First-principles data

When Cu2Ga2SeS3 (space group C2) is calculated with HSE, the computed band gap is 1.94 eV. When CuGaS1.5Se0.5 (alloy, I-42d) is measured, the optical gap is 2.14 eV (absorption).
When the (102) Ba2In5As5 surface (space group Pnma, No. 62) is calculated with r2SCAN+rVV10, the adsorption energy of H2O calculated with this run's functional is -1.04 eV.
When the (010) CePt2Au3 surface (space group Imm2, No. 44) is calculated with r²SCAN, the electron work function is 4.41 eV.
When schafarzikite-type NiSb2O4 is calculated with r2SCAN+U, the energy to create one oxygen vacancy on a crystal facet is 3.62 eV.
When Ba3Hg2O (space group Cmcm, No. 63) is calculated with r2SCAN+rVV10, the shear elastic modulus is 9 GPa and the elastic modulus is 25 GPa.
When Hf2Ir (space group Fd-3m, No. 227) is calculated with r²SCAN, the formation energy from the elements is -0.77 eV atom⁻¹.
When the (011) NiPtGe2 surface (space group P21/m, No. 11) is calculated with r²SCAN (remark: on (011), O next to Ge, H to Pt), the DFT-r2SCAN reaction barrier for H2O dissociation from the adsorbed molecular precursor is 0.56 eV, the activation barrier Ea for dissociative adsorption of H2O(g) calculated with the r2SCAN functional is 0.30 eV and the ETS(H2O dissociation, r²SCAN) is 0.296 eV.
When the (110) TlF surface (space group Pm-3m, No. 221) is calculated with r2SCAN+rVV10 (remark: a learned potential puts a cut that couldn't be used 0.12 J/m² lower; the crystal distorts in a learned potential), the electron affinity Eea calculated with a semilocal XC functional is 3.78 eV and the ionization potential (semilocal DFT) is 5.21 eV.
When Pd4Au3 (space group Immm) is calculated with r²SCAN, the magnetization M is 0.00 μB/atom.
When the (201) Sc3TaN4 surface (space group Cmmm, No. 65) is calculated with the study of adsorption in BEEF-vdW (on RPBE's structures), the standard deviation of the oxygen adsorption energy over the BEEF-vdW ensemble is 0.42 eV.
When NaNb3O6 (space group Immm, No. 71) is calculated with HSE, the computed lowest direct bandgap is 0.93 eV, the bandgap calculated with spin–orbit coupling (SOC) is 0.29 eV, the mass density is 5.58 g/cm3 and the energy above the lowest-energy combination of other phases is -29 meV atom⁻¹.
We ran r²SCAN on the (010) Ga7Al24CrN32 surface (space group Cm, No. 8) and found that its E_surf is 2.42 J/m².
We ran r2SCAN+rVV10 on CaHfSb2 (space group R-3m, No. 166) and found that its formation energy from the elements is -0.91 eV atom⁻¹.
We ran r²SCAN on GeSi31O64 (space group C2) and found that its volume per atom is 14.3 Å^3/atom.
When VSbO5 (space group C2/c, No. 15) is calculated with r2SCAN+U, the bulk modulus B0 is 58 GPa.
When BiNbO4 (space group Pbcn, No. 60) is calculated with r²SCAN, the computed lowest direct bandgap is 2.96 eV. As measured, BiNbO4 (P-1) has a band gap of 3.36 eV (powder, diffuse reflectance).
When Cu2ZnSnS4 (space group I-4) is calculated with HSEsol, the magnetization M is 0.00 μB/atom.
We ran r2SCAN, harmonic on Pd2InAl (space group Fm-3m, No. 225) and found that its softest optical mode frequency at the Γ point (r2SCAN, negative for an unstable mode) is 109 cm^-1, its highest Γ-point phonon frequency without LO-TO splitting (r2SCAN) is 212 cm^-1, its lowest r2SCAN vibrational frequency among modes that double the unit cell (negative for an imaginary mode) is 32 cm^-1, its r2SCAN most negative phonon frequency (0 if no imaginary modes) is 0 cm^-1, its highest r2SCAN phonon frequency is 246 cm^-1 and its ⟨ωph⟩ (r2SCAN) is 136 cm^-1.
When Ta3Cr3N (space group Fd-3m, No. 227) is calculated with r²SCAN, the magnetization M is 0.11 μB/atom.
We ran r²SCAN on Zr2Fe7 (space group C2/m, No. 12) and found that its formation energy from the elements is -0.11 eV atom⁻¹.
When ThCu2 (space group P6/mmm) is calculated with r²SCAN, the volume per atom is 19.2 Å^3/atom. Experiment gives it a volume of 19.29 Å³/atom (diffraction).
When InGa3N4 (space group Pmn21, No. 31) is calculated with HSE06 with spin-orbit coupling where it matters, at 300 K, the valence-band DOS effective mass md* from HSE06 is 1.55 m_0.
We ran r²SCAN on Ag24RhSb7O32 (space group P1, No. 1) and found that its mass density is 7.62 g/cm3, its energy above the lowest-energy combination of other phases is 14 meV atom⁻¹ and its energy of cohesion is 3.58 eV atom⁻¹.
We ran r2SCAN+U on the (111) surface plane of Fe2O2(TeO3) (space group P21/c, No. 14) and found that its E_surf is 0.71 J/m².